[r2SCAN+D3(BJ)] (110) Zn2AuLa8 surface (C2/m, #12), 10.0 Å thick film: work function φ = 2.81 eV
[DFT-PBEsol] MgCdO2 (Pmmn): E_form = -1.86 eV per atom
[PET-OMat-S (machine-learned potential)] Al2AgCo (I-4m2, #119): average volume per atom = 14.1 Å³ per atom
[HISS] (010) AlAgZr surface (Cmcm, #63), 8.0 Å thick film: near-Fermi-level density of states (DOS, window half-width ≈ 0.2 eV) = 0.368 states/eV per atom
[PET-MAD-S 1.6 (machine-learned potential)] Ba4Mo2S5O3 (C2/m): elastic-constant Debye temperature TD = 335.8 K
[DFT-r2SCAN] SrNiGa3 (I4mm): lattice parameter a = 4.293 Å, unit-cell edge length c = 10.37 Å
[TM] Pt2SnNbS8 (C2/m, #12), neutral Pt antisite on the S site (site 2 of 4), 24-atom supercell, referenced to the pure elements (remark: doubtful: it includes the strain energy of another functional's geometry): defect formation energy = 1.58 eV
[DFT (LDA)] stannite Cu2ZnSiTe4 (I-42m), Nb substituting for Zn, 1 in 4 (remark: doubtful: the moment doesn't fit the electron count, so bands are partly filled on this k-mesh): net μ_spin per cell = 0.655 Bohr magnetons, highest spin moment of any atom = 0.413 Bohr magnetons
[AM05] Sr3Ti2O6 (I4/mmm), (101) surface, 7.6 Å film (remark: doubtful: it includes the strain energy of another functional's geometry): surface energy = 1.03 J/m²
[r2SCAN+rVV10] CrScO4 (Cmcm, #63), Mo replacing Cr, 1 of 6 replaced: near-Fermi-level density of states (DOS, window half-width ≈ 0.4 eV) = 0.279 states/eV per atom, spin polarization around the Fermi energy = 99.99 %, net μ_spin per cell = 6 Bohr magnetons, highest spin moment of any atom = 1.162 Bohr magnetons
[DFT-HSE06] InSn (Pmmn), (001) surface, 20.1 Å film: calculated VBM–CBM gap = 0.00 eV [measured: bulk InSn (phase not stated): band gap 0 eV (a metal, no gap)]
[DFT-PBEsol] Ga4N2AsSb (P-4m2), P substituting for Sb, 1 in 4 (remark: doubtful): near-Fermi-level density of states (DOS, window half-width ≈ 0.4 eV) = 0.172 states/eV per atom
[DFT-HSE06] LiNbO3-type ZnTiO3 (R3c): calculated width of the largest electronic gap close to EF = 4.644 eV, calculated E_gap (HOMO-LUMO) = 4.644 eV [measured: ZnTiO3 (R-3): band gap 3.1 eV]
[rMS-RPBEl] PrB4 (P4/mbm): net magnetic moment μ = 0.40 μB per atom [measured: saturation moment per atom 0.42 μB (magnetization)]
[PET-OMat-S (machine-learned potential)] Ga2Pt2ScSr (P-3m1, #164): E_form = -0.95 eV per atom
[PET-MAD-S 1.6 (machine-learned potential)] Hf2Mg3 (R-3m, #166): single-crystal elastic constant C44 = 16.98 GPa, Poisson's ratio from the Hill-averaged bulk and shear moduli = 0.331, longitudinal acoustic velocity (polycrystalline average) = 3.592 km s⁻¹, transverse elastic wave velocity in the polycrystal = 1.805 km s⁻¹, elastic-constant Debye temperature TD = 213.1 K
[DFT-PBEsol] La2OS2, (010) film, about 8 Å thick (on the ordered crystal's own axes): lattice parameter a = 4.066 Å, cell length b = 7.156 Å, mean nearest-neighbour (NN) spacing = 2.520 Å, separation of the outermost nuclei along the surface normal = 6.029 Å
[optB88-vdW] CuIrBa2 (R3m, #160), neutral Cu antisite on the Ir site, 28-atom supercell, referenced to the pure elements (remark: doubtful: it includes the strain energy of another functional's geometry): defect formation energy = 0.34 eV
[rev-vdW-DF2] Ta5Al3 (Fmmm), neutral B interstitial, 32-atom cell: near-Fermi-level density of states (DOS, window half-width ≈ 0.4 eV) = 0.511 states/eV per atom
[DFT-r2SCAN] PdTi3Pt4Si2Ge2 (I4mm, #107): calculated density = 10.88 g/cm³, mean nearest-neighbour (NN) spacing = 2.459 Å, lattice parameter a = 5.404 Å, unit-cell edge length c = 12.88 Å, mean shortest distance from Pd to any other atom = 2.303 Å, mean shortest distance from Ti to any other atom = 2.518 Å
[DFT (LDA)] AlNi2Pt6, slab cut parallel to the (001) plane, about 8 Å thick, orientation given in the ordered crystal's axes, with palladium in place of the outermost platinum: net magnetic moment μ = 0.00 μB per atom
[DFT-r2SCAN] (100) ZnHgMgS3 surface (Imm2, #44), 7.9 Å thick film: E_vac − E_CBM = 4.13 eV
[WC] IrB2 (Pmmn, #59): near-Fermi-level density of states (DOS, window half-width ≈ 0.2 eV) = 0.271 states/eV per atom
[DFT-PBEsol] (11-20) Sn2Au2CaSr surface (P-3m1, #164), 4.8 Å thick film: surface energy = 0.83 J/m²